First-principles data

Compound & Symmetry & Case & observed & Functional & Remark & Maximum zone-center phonon frequency (no LO-TO splitting) [cm⁻¹] \\
\hline
Al2 Ga1 N4 Sc1 & P4̄2m & biaxially strained by +1.6% in the (001) plane, cell otherwise fixed & - & DFT-PBEsol & without LO-TO splitting & 676 \\
hexagonal nickel sulphide & - & (0001) biaxial strain, ε = +1.2% & unstrained NiS (R3m): highest zone-centre phonon = 370 cm⁻¹ (Raman) & DFT (LDA) & without LO-TO splitting & 305 \\
Hg2 S3 Se1 Zn2 & R3m & - & - & Stillinger-Weber (force field) & without LO-TO splitting & 446 \\
Cr1 N2 Zr1 & P3̄m1 & - & - & MACE-MPA-0 (machine-learned potential) & not the ground state; without LO-TO splitting & 477 \\
ordered Si₀.₅Ge₀.₅ & P3̄m1 & - & Si0.5Ge0.5 (diamond-type random alloy, Fd-3m): highest zone-centre phonon = 490 cm⁻¹ (film, 300 K, Raman scattering) & DFT-PBE & without LO-TO splitting & 469 \\
Al2 N1 P1 & P3m1 & (101̄0) biaxial strain, ε = -1.2% & - & PET-MAD-S 1.6 (machine-learned potential) & without LO-TO splitting & 688 \\
wurtzite GaAs & P63mc & -1.5% biaxial strain in the (0001) plane & GaAs (P63mc): highest zone-centre phonon = 267 cm⁻¹ (nanostructure, Raman scattering at room temperature) & DFT-PBEsol & without LO-TO splitting & 278 \\
zinc-blende GaSb & F-43m & - & highest zone-centre phonon = 226 cm⁻¹ (by Raman scattering, on a bulk sample) & LAK & without LO-TO splitting & 237 \\